wurtzite zinc sulphide by Stillinger-Weber (force field) => bulk modulus 80 GPa [experimental value: bulk modulus 76.4 GPa (single crystal)]